The (001) surface plane of cubic ScN (13.5 Å film) was studied in HSE06 (remark: doubtful: differences from other cells or methods may come from unequal k-meshes, smearings or other settings), where its calculated bandgap equals 0.94 eV. When bulk ScN (Fm-3m) is measured, the band gap is 0.9 eV.
Within r2SCAN+rVV10, SnSi2CGe2 [Imm2] (remark: doubtful: the gap is so narrow that the bands may be crossed or inverted) is found to have a calculated bandgap of 0.13 eV.
Within HSE06, the (0001) surface plane of hexagonal-diamond Ge [P63/mmc] (6.7 Å film, hydrogen-capped) is found to have a calculated bandgap of 1.09 eV.
The (100) surface of Cd2HgTe3 [I-4m2] (4.7 Å film) was studied in WC, where its calculated bandgap equals 1.48 eV.
ZrTiO4 [I-4m2] was studied in PW91, where its calculated bandgap equals 2.28 eV. In experiments on ZrTiO4 (alloy, Pbcn), the band gap is 3.65 eV (diffuse reflectance at room temperature).
Within GGA-PBEsol, cubic Li2PdAl [F-43m] is found to have a calculated bandgap of 0.00 eV.
YCu [Pm-3m] was studied in AM05, where its calculated bandgap equals 0.00 eV. Measurements on it find a band gap of 0 eV (B2 (CsCl type), a metal, no gap).
Within HSE06@PBE, rhombohedral ordered Na0.5Li0.5Cl [R-3m] is found to have a calculated bandgap of 6.95 eV.
zinc-blende ZnS [F-43m] was studied in GW (G₀W₀@PBE), where its calculated bandgap equals 3.24 eV. Experimentally, it has a band gap of 3.8 eV (cubic, single crystal).
The (11-20) surface plane of hexagonal Ca2Y2CAs2 [P-6m2] (8.3 Å film) was studied in GGA-PBEsol, where its calculated bandgap equals 0.00 eV.
Within HSE06@PBE, a free-standing 2D crystal of tetradymite-type Bi2Se2Te (3 layers) is found to have a calculated bandgap of 1.07 eV. Measurements on bulk Bi2Se2Te (alloy, R-3m) find a band gap of 0.25 eV (ARPES at 10-80 K).
The (11-20) surface plane of trigonal AgCrTe2 [P-3m1] (8.3 Å film) was studied in HSE06, where its calculated bandgap equals 0.00 eV.
Within GGA-PBEsol, tetragonal Ti4NbRu5 [P4/m] is found to have a calculated bandgap of 0.00 eV.
Within GGA-PBEsol, the (100) surface plane of eta2-AlCu (13.7 Å film) is found to have a calculated bandgap of 0.00 eV. In experiments on bulk AlCu (C2/m), the band gap is 0 eV (metallic, no gap).
Within GGA-PBEsol, the (11-20) surface plane of rhombohedral ScAgS2 [R3m] (3.7 Å film) is found to have a calculated bandgap of 1.92 eV.
Within HSE06, rhombohedral ZnTiSb2 [R3m] is found to have a calculated bandgap of 0.00 eV.
tetragonal ZnCdHg2I8 [I-42m] was studied in B3LYP, where its calculated bandgap equals 2.77 eV.
A sheet of SnSSe [P3m1] (3 layers) was studied in HSE06, where its calculated bandgap equals 1.51 eV. In the lab, SnSSe (alloy, P-3m1) shows a band gap of 1.59 eV (nanostructure, diffuse reflectance).
A (10-10) thin film of TaN (about 8 Å thick, with Nb for the outermost Ta) was studied in GGA-PBE, where its calculated bandgap equals 0.00 eV.
The (10-10) surface plane of trigonal Mg6SeTe5 [P-3m1] (3.6 Å film) was studied in PBE0@PBE, where its calculated bandgap equals 1.95 eV.
Within GGA-PBE, a (001) film of Co2Ni2Cu (about 12 Å thick (on the ordered crystal's own axes), with Ir for the outermost Co) is found to have a calculated bandgap of 0.00 eV.
The (110) surface of half-Heusler ScAuSn [F-43m] (11.3 Å film) was studied in HSE06, where its calculated bandgap equals 0.00 eV.
The (110) surface of PbSnTe2 [P4/mmm] (12.7 Å film) was studied in GGA-PBEsol, where its calculated bandgap equals 0.52 eV.
Si was studied in HSEsol, where its calculated bandgap equals 1.13 eV. When it is measured, the band gap is 1.14 eV (undoped).